First-principles data

Calculations on K2Al2As2O7 in R-3m with r2SCAN+rVV10 yield a density ρ of 3.07 g/cm^3, a decomposition energy (negative if stable) of 28 meV per atom and a cohesive energy Ec of 5.06 eV per atom.
Calculations on CsPd2Bi4 in P4/mmm with r2SCAN+rVV10 yield an intraband plasma frequency maximised over crystal directions of 5.11 eV and a plasma frequency anisotropy (ωp,max − ωp,min) of 3.61 eV.
Calculations on AuAsTe₂ in P3m1 with HSE06 yield a heat of formation of 0.06 eV per atom.
Calculations on Ba₂MgH₆ in P3̄m1 with r2SCAN+rVV10 yield an average volume per atom of 13.9 Å^3/atom.
Calculations on MoSi2-type Ti₂Pd in I4/mmm with anisotropic Eliashberg theory in PBEsol yield a Tc obtained by solving the anisotropic Eliashberg equations of 0.0 K.
With r2SCAN, we obtain for PbSnI₄ in Pmm2 an electron effective mass averaged in the layer plane from r2SCAN of 0.17 m_0.
Calculations on VIrSi in Pnma with r2SCAN yield a TDDFT reflectance at 58.4 nm of 22.0 %, a TDDFT reflectance at 30.4 nm of 0.48 %, a TDDFT absorption depth at 58.4 nm of 8.4 nm and a TDDFT absorption depth at 30.4 nm of 19.8 nm.
Calculations on CaMgSi in P4/nmm with derived from G0W0 from r2SCAN yield a computed G₀W₀ gap of 0.61 eV. In experiments on CaMgSi (Pnma), the band gap is 0.26 eV (photoemission).